Computed values

tetragonal Mg3ScY2 (P4/mmm) by HSE06 -> electronic density of states near the Fermi level (within about 0.2 eV) 0.928 states/eV per atom
TaRu3 (P63/mmc) by r2SCAN -> electronic density of states near the Fermi level (within about 0.2 eV) 1.163 states/eV per atom
AgSb3O6 (P2/m), on the lattice of AgBi3O6 by MS-B86bl -> electronic density of states near the Fermi level (within about 0.2 eV) 0.239 states/eV per atom
cubic RuTiV2 (F-43m), at 3 GPa by AM05 -> electronic density of states near the Fermi level (within about 0.2 eV) 1.106 states/eV per atom, mean Fermi speed 3.899 10⁵ m/s
C11b PdTi2, uniaxial strain ∥ [100]: -0.75% by MS1 -> electronic density of states near the Fermi level (within about 0.2 eV) 0.585 states/eV per atom, mean Fermi speed 4.487 10⁵ m/s, ΔE vs. the undeformed cell 0.530 meV per atom, σ_uniaxial (tensile > 0) -1.160 GPa
cubic Co2SnTi (Fm-3m), constrained to the HfCo2Sn lattice by PBEsol+SOC -> electronic density of states near the Fermi level (within about 0.2 eV) 0.326 states/eV per atom, largest atomic spin magnetic moment 1.090 μ_B, maximum magnitude of the site-projected orbital moment 0.046 μ_B [lab value: unstrained Co2SnTi (Fm-3m): ordered moment 1.03 μB (for Co, Moment per Co)]
Pd2AuIn (P4/mmm) by LAK -> electronic density of states near the Fermi level (within about 0.2 eV) 0.174 states/eV per atom
Ta3Cr (P4/mmm), +1% biaxial strain in the (100) plane by r2SCAN -> electronic density of states near the Fermi level (within about 0.2 eV) 1.183 states/eV per atom, mean Fermi speed 4.275 10⁵ m/s, ΔE vs. the undeformed cell 1.775 meV per atom, half-trace of the in-plane stress tensor (compression negative) 2.075 GPa
tetragonal AgInTiZr (P4mm) by PBEsol -> electronic density of states near the Fermi level (within about 0.2 eV) 0.916 states/eV per atom, mean Fermi speed 2.933 10⁵ m/s, direction-averaged ωp 3.961 eV, in-plane Drude plasma frequency 4.329 eV, unscreened plasma frequency along c 3.096 eV, direction-averaged ρλ 12.50 10⁻¹⁶ Ω m²
cubic AlLaYZn (F-43m) by AM05 -> electronic density of states near the Fermi level (within about 0.2 eV) 0.853 states/eV per atom, mean Fermi speed 2.802 10⁵ m/s
hexagonal CTiZr (P-62m) by HSE12+SOC -> electronic density of states near the Fermi level (within about 0.2 eV) 0.286 states/eV per atom
tetragonal Hf4HgPd (P4/mmm) by WC -> electronic density of states near the Fermi level (within about 0.2 eV) 0.687 states/eV per atom
tetragonal HgPtTi (P4/nmm) by LDA -> electronic density of states near the Fermi level (within about 0.2 eV) 0.907 states/eV per atom
tetragonal FeRh2Ta3 (P4/mmm), constrained to the Hf3FeRh2 lattice by OFR2 -> electronic density of states near the Fermi level (within about 0.2 eV) 1.186 states/eV per atom, near-EF spin polarization 9.48 %, largest atomic spin magnetic moment 1.775 μ_B
orthorhombic AuPd3 (Cmmm) by PBEsol -> electronic density of states near the Fermi level (within about 0.2 eV) 1.457 states/eV per atom, direction-averaged ωp 6.334 eV, direction-averaged ρλ 5.842 10⁻¹⁶ Ω m²
Nb7Mo (P4/mmm) by LDA -> electronic density of states near the Fermi level (within about 0.2 eV) 1.251 states/eV per atom
trigonal Ge4PbSn (P3m1) by TPSS -> electronic density of states near the Fermi level (within about 0.2 eV) 0.121 states/eV per atom
tetragonal InPPd5 (P4/mmm), constrained to the Ni5InP lattice by PBEsol -> electronic density of states near the Fermi level (within about 0.2 eV) 0.102 states/eV per atom
Ni2CuGa (P4/mmm), on the lattice of Pt2CuGa by PBEsol -> electronic density of states near the Fermi level (within about 0.2 eV) 0.378 states/eV per atom, largest atomic spin magnetic moment 0.000 μ_B
WAg2Ni (Pmmm) by HSEsol+SOC -> electronic density of states near the Fermi level (within about 0.2 eV) 0.529 states/eV per atom, mean Fermi speed 4.009 10⁵ m/s
cubic AuCuY2 (Fm-3m) by WC -> electronic density of states near the Fermi level (within about 0.2 eV) 0.567 states/eV per atom, mean Fermi speed 4.372 10⁵ m/s
rhombohedral MoNiO3 (R-3), -1% equibiaxial strain in (0001) by HSE06 (remark: doubtful: the run may have ended in a false, metastable or unconverged electronic or spin state) -> electronic density of states near the Fermi level (within about 0.2 eV) 0.205 states/eV per atom, near-EF spin polarization 98.42 %, largest atomic spin magnetic moment 1.645 μ_B
tetragonal Bi2CuLa (P4/nmm) by r2SCAN (remark: doubtful) -> electronic density of states near the Fermi level (within about 0.2 eV) 0.346 states/eV per atom
cubic ScW4Zr (F-43m) by LDA -> electronic density of states near the Fermi level (within about 0.2 eV) 0.681 states/eV per atom